First-principles data

- C$_{5}$H$_{4}$Br$_{2}$OS$_{2}$ (C2/c), at p = 3 GPa: rVV10 hole eff. mass (directional harmonic avg.) 0.750 m_0
- NaCaSbCl6 (P312): HLE17 (remark: doubtful) hole eff. mass (directional harmonic avg.) 2.259 m_0
- CsKTeSe (P3m1), +2.4% uniaxial strain along [11-20], other dimensions held: WC theoretical electronic band gap 0.6 eV
- Ce$_{3}$Co$_{2}$Zn$_{2}$ (C2/m): r2SCAN electronic density of states near the Fermi level (within about 0.2 eV) 1.631 states/eV per atom
- ZrI$_{2}$ (P$\bar{3}$m1): OFR2 (remark: doubtful: it includes the strain energy of another functional's geometry) formation energy from the elements -1.1 eV atom⁻¹ [lab value: ZrI2 (phase not stated): formation enthalpy = -259 kJ/mol (298 K)]
- ScZn$_{4}$As$_{2}$ (P4$_{2}$/mnm): r2SCAN electronic density of states near the Fermi level (within about 0.4 eV) 0.464 states/eV per atom
- Ag$_{3}$BrI$_{2}$ (Imm2): PET-OMAD-S (machine-learned potential) (remark: without LO-TO splitting) highest optical phonon frequency at Γ 132 1/cm
- YTaGa (P4/nmm): r2SCAN+rVV10 formation energy from the elements -0.4 eV atom⁻¹
- TaNbZn$_{4}$Tl$_{2}$ (P4/mmm), biaxial ε$_{∥}$ = +1%, (110) plane: PET-OMat-S (machine-learned potential) cell volume per atom 18 Å³ per atom
- Au$_{6}$Si (R$\bar{3}$m): LDA cell volume per atom 16 Å³ per atom
- Ca$_{5}$Mg$_{4}$Al (P4/mmm): r2SCAN bulk modulus B 29 GPa
- GeCl$_{3}$F$_{3}$Si (C2/m), at p = 4 GPa: HSE06+D3 a-axis length 12.38 Å, b-axis lattice constant 9.017 Å, lattice parameter c 5.562 Å, volumetric mass density 2.830 g/cc, average distance from each atom to its closest neighbor 1.851 Å, distance from silicon to the closest atom in its first coordination shell 1.988 Å
- Sc$_{6}$BC (P2/m): WC theoretical electronic band gap 0.0 eV
- Zr3Ti5Si8 (Pm): AM05 (remark: doubtful: it includes the strain energy of another functional's geometry) formation energy from the elements -0.9 eV atom⁻¹
- PdAgCuO4 (Imma), +1% biaxial strain in the (001) plane: r2SCAN electronic density of states near the Fermi level (within about 0.4 eV) 0.447 states/eV per atom, E(ε) − E(0) 0.829 meV/atom, mean in-plane stress σ$_{∥}$ (positive = tensile) 1.283 GPa
- Mn$_{2}$B$_{2}$Al MAB phase (Cmmm): r2SCAN-L electronic density of states near the Fermi level (within about 0.2 eV) 0.410 states/eV per atom, spin polarisation near the Fermi level 35.50 %, maximum spin magnetic moment on a single atom 0.454 Bohr magnetons [lab value: ordered moment = 0.71 μB (for Mn, at 1.6 K, by neutron diffraction)]
- V$_{3}$Pd$_{7}$ (C2/m), ferromagnetic: r2SCAN electronic density of states near the Fermi level (within about 0.4 eV) 0.912 states/eV per atom, spin polarisation near the Fermi level 57.60 %, maximum spin magnetic moment on a single atom 1.910 Bohr magnetons
- Ir7Zn (Fm-3m): HSE06 bulk modulus B 352 GPa
- X2-Y2SiO5 (C2/c), +1% biaxial strain in the (010) plane: PET-MAD-S 1.6 (machine-learned potential) cell volume per atom 14 Å³ per atom [lab value: unstrained Y2SiO5 (C2/c): volume = 13.83 Å³/atom (diffraction)]
- Lu$_{2}$ZnNi$_{2}$ (Immm), uniaxial strain ε = -3% along [100]: HSE06 electronic density of states near the Fermi level (within about 0.2 eV) 0.487 states/eV per atom, E(ε) − E(0) 5.015 meV/atom, uniaxial stress (tension positive) -2.986 GPa
- YGa$_{3}$ (Pm$\bar{3}$m), biaxial ε$_{∥}$ = -3%, (001) plane: r2SCAN (remark: without LO-TO splitting) highest optical phonon frequency at Γ 233 1/cm
- C10H10Cl2HgN6O2 (P-1), at 3 GPa: HSE06+D3(BJ) theoretical electronic band gap 3.3 eV
- Ga$_{2}$Al$_{3}$BAs$_{6}$ (Cm), biaxial ε$_{∥}$ = +2.4%, (010) plane: r2SCAN average electron effective mass 0.15 m_0
- Ba$_{2}$CuAsBi (Cmc2$_{1}$): MACE-MPA-0 (machine-learned potential) formation energy from the elements -0.7 eV atom⁻¹